Simulation summary

compound, space group, system, theory, remark, result, experiment
2H-MoSe2, P63/mmc, on the r2SCAN+rVV10 structure, QSGW with the vertex, -, theoretical least direct gap 1.70 eV, smallest direct gap = 1.42 eV (bulk)
LuCoC2 (lutetium cobalt carbide), Amm2, -, PBE0, -, Debye temperature 496 K, "Debye temperature = 444 K (orthorhombic CeNiC2-type, calorimetric, low temperature specific heat)"
monoclinic thallium gallium diselenide, -, cell and ions relaxed in r2SCAN+rVV10, PBE0, -, theoretical least direct gap 2.54 eV, -
K2Au2SnS4 (potassium gold tin sulfide), P-1, -, B3LYP, -, theoretical least direct gap 3.55 eV, -
CsGeB3O7, Pna21, -, PBE, -, formation energy -2.23 eV/atom, -
manganese phosphorus trisulfide, C2/m, -, SCAN, -, volume 21.1 Å³/atom, -
RbPb2Cl5 (rubidium lead chloride), P2_1/c, -, r2SCAN, -, formation energy -1.64 eV/atom, -
CsCl-type ammonium chloride, P-43m, -, optB86b-vdW, -, formation energy -0.65 eV/atom, "NH4Cl (sal ammoniac, Pm-3m): formation enthalpy = -75.15 kcal/mol, or -0.5431 eV/atom"
intermetallic LuAg2, I4/mmm, -, "PET-OMATPES (a learned potential that was trained on r²SCAN), at its own relaxed structure and not DFT's", -, formation energy -0.34 eV/atom, -
AlB2-type chromium diboride, -, -, r²SCANh, -, elastic constant C33 387 GPa; elastic constant C44 142 GPa; elastic constant C66 269 GPa, "C33 = 343.3 GPa (single crystal, 300 K, rectangular parallelepiped resonance), C44 = 143.1 GPa (single crystal, 300 K, rectangular parallelepiped resonance), C66 = 233.2 GPa (single crystal, 300 K, rectangular parallelepiped resonance)"
LiI, Fm-3m, -, "PET-OMAD, harmonic, on a structure that the potential relaxed and DFT didn't", without LO-TO splitting, highest zone-center phonon 156 cm-1, "LiI (Fm-3m): highest zone-centre phonon = 144 cm⁻¹ (film, far-infrared transmission)"
gadolinium scandate, Pnma, -, PBE0, -, formation energy -3.66 eV/atom, -
rhombohedral S, R-3, -, PBE, it relaxed far from the starting structure, theoretical least direct gap 2.62 eV, -
Ag3PO4, P-43n, -, optB86b-vdW, -, formation energy -1.12 eV/atom, "formation enthalpy = -990 kJ/mol (cubic, 298 K)"
1T-ZrSe2, P-3m1, -, SCAN, -, formation energy -1.53 eV/atom, -
blue vitriol (CuSO4·5H2O), -, -, AM05, -, lattice constant a 5.913 Å; lattice constant b 5.991 Å; lattice constant c 11.356 Å; cell angle α 79.03 degrees; cell angle β 81.80 degrees; cell angle γ 74.83 degrees, "a = 5.968, b = 6.096, c = 10.637 Å (single crystal, 100 K, single-crystal X-ray diffraction, on the paper's own axes)"
Mn4Nb2O9 (manganese niobium oxide), P-3c1, -, "r²SCAN+rVV10, with HSE06's ε∞", -, static dielectric constant 18.2, "static permittivity = 16 (ordered corundum-type, ceramic, at microwave frequencies)"
intermetallic BaSn5, P6/mmm, -, HSE06, -, Debye temperature 173 K, "Debye temperature = 182.5 K (hexagonal, AlB2-derived variant, single crystal, calorimetric, relaxation heat capacity)"
CeRu4Sb12 (cerium ruthenium antimonide), Im-3, -, LDA, -, bulk modulus 113 GPa, "bulk modulus = 96.6 GPa (filled skutterudite, single crystal, 4.2 K, ultrasonic phase comparison)"
half-Heusler MnPtSn, F-43m, -, PBEsol, -, formation energy -0.23 eV/atom, -
LiMgPO4, Pnma, -, r²SCAN+rVV10, -, formation energy -2.81 eV/atom, -
Be2SiO4, R-3, -, revTPSS, -, elastic constant C33 378 GPa; elastic constant C44 82.7 GPa; elastic constant C66 90.4 GPa, "C33 = 391 GPa, C44 = 91.4 GPa (phenacite, single crystal, 298 K)"
paraelectric antimony sulfide iodide, Pnma, -, PBEsol, "of the electrons alone, at long wavelengths", refractive index 3.32; birefringence 0.887, SbSI (phase not stated): refractive index = 3.2 (middle principal value)
tetragonal bismuthyl bromide, P4/nmm, -, B3LYP, it relaxed far from the starting structure, theoretical band gap 3.66 eV, optical gap = 2.84 eV (Tauc plot)
intermetallic Ni2NbSn, Fm-3m, -, BLYP, -, volume 15.6 Å³/atom, volume = 14.58 Å³/atom (diffraction)
KCu4AsS4, P2_1, -, r²SCANh, -, volume 19.5 Å³/atom, "volume = 19.65 Å³/atom (293 K, diffraction)"
rock-salt NaBr, Fm-3m, -, PBE+D3, -, highest phonon at Γ with LO-TO splitting 211 cm⁻¹; LO phonon at Γ 211 cm⁻¹, zone-centre LO phonon = 209 cm⁻¹ (infrared reflectivity oscillator fit)
CsYZnSe3 (cesium yttrium zinc selenide), Cmcm, -, PBE, -, lattice constant a 4.182 Å; lattice constant b 16.276 Å; lattice constant c 11.016 Å, "a = 4.141, b = 15.815, c = 10.928 Å (153 K, diffraction, on the paper's own axes)"
cadmium antimonide, Pbca, cell and ions relaxed in r2SCAN+rVV10, G0W0 from PBE, -, theoretical band gap 0.32 eV, band gap = 0.49 eV (orthorhombic)
Zn2SiO4, R-3, -, revTPSS, -, formation energy -2.01 eV/atom, "formation enthalpy = -1645 kJ/mol (willemite, 298 K)"
La5Si3 (lanthanum silicide), I4/mcm, -, r²SCANh, -, magnetic moment 0.03 μB/atom, -
CuHg(SeO3)2, P21/c, -, AM05, it relaxed far from the starting structure, volume 18.7 Å³/atom, "volume = 14.51 Å³/atom (293 K, diffraction)"